Simulation summary

Crystal; Space group; Case; Functional; Remark; Computed smallest direct gap [eV]; experiment
CsLiPbSe2; -; (001) film, about 10 Å thick (on the ordered crystal's own axes); mTASK; -; 3.008; -
tetragonal magnesium dicarbide (MgC2); P42/mnm, No. 136; (110) surface plane, 11.1 Å film; HISS; -; 4.424; -
monoclinic In2PSb(100) surface; C2, No. 5; 4.4 Å film; HSEsol; doubtful: the k-mesh, or the interpolation on it, may be too coarse; 2.171; -
triclinic CdAlCl4; P-1, No. 2; sheet, 1 layer; mBEEF; -; 3.764; -
trigonal CaGeSeO6(11-20) surface; P312, No. 149; 4.9 Å film; HISS+SOC; -; 5.560; -
orthorhombic LaBiO3(100) surface; Pnma, No. 62; 9.7 Å film; DFT-r2SCAN; -; 2.781; -
orthorhombic CdZnO2(010) surface; Cmc21, No. 36; 12.6 Å film; BEEF-vdW; doubtful: the gap is so narrow that the bands may be crossed or inverted; 0.131; -
Cd2ZnSe3; P31m; (10-10) surface, 12.6 Å film; DFT-r2SCAN; -; 1.884; bulk Cd2ZnSe3 (alloy, P63mc): band gap 1.99 eV (295 K, photoluminescence)
tetragonal gallium(III) antimonide (GaSb); P42/mnm, No. 136; (001) surface plane, 8.7 Å film; vdW-DF2; -; 0.502; bulk GaSb (zincblende, F-43m): band gap 0.81 eV (4 K)
Na3Ba3PBi2; P-62m; -; DFT-HSE06; -; 0.898; -
tetragonal Fr2NbSeBr5(100) surface; I4mm, No. 107; 7.6 Å film; DFT-HSE06; -; 2.623; -
monoclinic AgPb2ClBr4; C2/m, No. 12; -; DFT-PBEsol; -; 1.850; -
tetragonal BaBe2N2; I4/mcm, No. 140; -; DFT-HSE06; -; 2.400; -
α-PbO2; Pbcn; -; HSE12s; -; 0.353; -
Cd4ZnSeTe4; I-4m2; -; DFT-HSE06; -; 1.468; -
cubic MgNbRuAl; F-43m, No. 216; -; r2SCAN+rVV10; -; 1.269; -